PBEsol gives V3Ru5 (space group #55) a volume of 13 Å³ per atom.
r2SCAN predicts that InSnI3 (space group #148) has a volume of 45 Å³ per atom.
As measured, Mo (Im-3m) has a volume of 15.59 Å³/atom (diffraction). PBEsol predicts that bcc Mo has a volume of 15 Å³ per atom.
SevenNet-0 (machine-learned potential) gives BeCd3HgS5 (space group #1) a volume of 23 Å³ per atom.
rev-vdW-DF2 gives Al2SeSCl2 (space group #6) a volume of 25 Å³ per atom.
PBEsol predicts that Ni2SnSb (space group P-6m2) has a volume of 17 Å³ per atom.
MACE-MPA-0 (machine-learned potential) gives PdPtNi2Si2 (space group #11) a volume of 13 Å³ per atom.
PET-MAD-S 1.6 (machine-learned potential) gives GaMgBi2 (space group #123) a volume of 26 Å³ per atom.
r2SCAN gives SnGe2SiSe8 (space group P2) a volume of 29 Å³ per atom.
PBEsol gives Hf4Cu3AgGe8 (space group I-42m) a volume of 16 Å³ per atom.
Experimentally, MgCuAs (P4/nmm) has a volume of 16.31 Å³/atom (diffraction). r2SCAN gives MgCuAs (space group #156) a volume of 18 Å³ per atom.
PBEsol gives BaHBr2 (space group #10) a volume of 28 Å³ per atom.